{"formula": "BiMnTeO6", "sg": "P2_1/c, No. 14", "xc": "r²SCAN+U", "magnetization M [μB per atom]": 0.0}
{"formula": "Lu2BeO4", "sg": "I-42d, No. 122", "xc": "r²SCAN", "G [GPa]": 80, "E [GPa]": 207}
{"formula": "ScRuSn2", "sg": "Cmcm, No. 63", "xc": "r²SCAN", "formation energy from the elements [eV per atom]": -0.4}
{"formula": "AlTiTaO6", "sg": "P2_12_12, No. 18", "xc": "HSE", "computed min. direct gap [eV]": 4.31, "bandgap calculated with spin–orbit coupling (SOC) [eV]": 4.21}
{"formula": "CaMgSe2", "sg": "R-3m, No. 166", "xc": "r²SCAN+rVV10", "magnetization M [μB per atom]": 0.0}
{"formula": "BiSe2", "sg": "C2/m, No. 12", "xc": "r²SCAN+D4", "formation energy from the elements [eV per atom]": -0.3}
{"formula": "AuZn(3-1-21) slab", "sg": "P31m, No. 157", "xc": "r²SCAN", "E_surf [J/m^2]": 1.0}
{"formula": "MnSi(101) slab", "sg": "P4/mmm, No. 123", "xc": "r²SCAN", "E_surf [J/m^2]": 1.1}
{"formula": "FeF4", "sg": "I4_1md, No. 109", "xc": "HSE", "largest atom-resolved magnetic moment [μB]": 3.13, "μ_0M_s [T]": 0.00, "magnetic energy difference ΔE = E_other − EFM (lowest-energy other order) [meV per magnetic atom]": -9}
{"formula": "CaPd3Ti4O12", "sg": "Im-3, No. 204", "xc": "r²SCAN", "G [GPa]": 107, "E [GPa]": 279}
{"formula": "Ba3V2O7", "sg": "P21/c", "xc": "r²SCAN", "bulk modulus B [GPa]": 59}
{"formula": "Na2FeAlMo2O10", "sg": "P-1, No. 2", "xc": "r²SCAN+U", "volume [Å^3/atom]": 11}
{"formula": "PbBr2", "sg": "Fm-3m, No. 225", "xc": "r²SCAN, harmonic", "lowest optical phonon frequency ω_opt(Γ) in r2SCAN (< 0 if imaginary) [cm-1]": 45, "ω_max(Γ) (r2SCAN, no LO-TO splitting) [cm-1]": 115, "minimum r2SCAN phonon frequency at cell-doubling zone-boundary points (negative if imaginary) [cm-1]": -11, "frequency of the most unstable phonon mode from r2SCAN (negative, or 0 if all modes are stable) [cm-1]": -11, "maximum phonon wavenumber at the r2SCAN level [cm-1]": 133}
{"formula": "ThCr2GeC", "sg": "Cmcm", "xc": "GGA-PBEsol", "formation energy from the elements [eV per atom]": -0.3}
{"formula": "Ni18GaO38", "sg": "R-3, No. 148", "xc": "r²SCAN", "bulk modulus B [GPa]": 66}
{"formula": "NaPbNdRhO6", "sg": "P2_1, No. 4", "xc": "r²SCAN", "remark": "4f moments left out", "magnetization M [μB per atom]": 0.0}
{"formula": "ScMoBe4", "sg": "P6_3/mmc, No. 194", "xc": "r²SCAN", "volume [Å^3/atom]": 12}
{"formula": "SrLa3SbSe4", "sg": "P2_1/m, No. 11", "xc": "r²SCAN", "volume [Å^3/atom]": 31}
{"formula": "CuSiO3", "sg": "P-62m, No. 189", "xc": "r²SCAN+U+rVV10", "volume [Å^3/atom]": 13, "experiment": "CuSiO3 (R-3): volume 15.50 Å³/atom (diffraction)"}
{"formula": "NaMnO2", "sg": "C2/c", "xc": "r²SCAN", "volumetric mass density [g/cm^3]": 4.34, "energy relative to competing phases [meV atom⁻¹]": 39, "E_coh per atom [eV per atom]": 4.53, "experiment": "NaMnO2 (β, Pmmn): density 4.2 g/cm³"}
{"formula": "GaRuO3", "sg": "P2/c, No. 13", "xc": "r²SCAN", "magnetization M [μB per atom]": 0.0}
{"formula": "Mn3SiO8", "sg": "C2/m", "xc": "r²SCAN", "volumetric mass density [g/cm^3]": 5.03, "energy relative to competing phases [meV atom⁻¹]": 47, "E_coh per atom [eV per atom]": 5.30}
{"formula": "BiSbS", "sg": "Pmmn, No. 59", "xc": "r²SCAN+rVV10", "computed band gap Eg [eV]": 0.0}
{"formula": "Fe3GaO6", "sg": "P2_1/c, No. 14", "xc": "r²SCAN+U", "formation energy from the elements [eV per atom]": -1.8}
{"formula": "Ir4Ge3", "sg": "C2/m, No. 12", "xc": "r²SCAN", "volumetric mass density [g/cm^3]": 15.13, "energy relative to competing phases [meV atom⁻¹]": 57, "E_coh per atom [eV per atom]": 5.96, "D(EF) [per eV per atom]": 0.58}
{"formula": "Co2MnO5(OH)", "sg": "P1, No. 1", "xc": "r²SCAN", "G [GPa]": 37, "E [GPa]": 96}
{"formula": "ScW4B", "sg": "Cmcm, No. 63", "xc": "r²SCAN", "remark": "the magnetic order is undecided", "largest atom-resolved magnetic moment [μB]": 0.72, "μ_0M_s [T]": 0.08, "absolute value of the spin polarization at EF [%]": 2, "magnetic energy difference ΔE = E_other − EFM (lowest-energy other order) [meV per magnetic atom]": 0.0}
{"formula": "Cu8Bi", "sg": "P2_1/c, No. 14", "xc": "r²SCAN", "magnetization M [μB per atom]": 0.0}
{"formula": "Ti2NbMo", "sg": "Pmmm, No. 47", "xc": "r²SCAN", "remark": "the magnetic order is undecided", "magnetization M [μB per atom]": 0.0}
{"formula": "Y2FeS4", "sg": "P-1", "xc": "r²SCAN+rVV10", "volumetric mass density [g/cm^3]": 4.01, "energy relative to competing phases [meV atom⁻¹]": 50, "E_coh per atom [eV per atom]": 5.54, "D(EF) [per eV per atom]": 0.17}
{"formula": "NbPd3Te3", "sg": "Pnma", "xc": "r²SCAN+rVV10", "volumetric mass density [g/cm^3]": 8.77, "energy relative to competing phases [meV atom⁻¹]": 35, "E_coh per atom [eV per atom]": 4.38, "D(EF) [per eV per atom]": 0.47}
{"formula": "Cd4Nb2O9", "sg": "P3c1", "xc": "r²SCAN", "volume [Å^3/atom]": 13}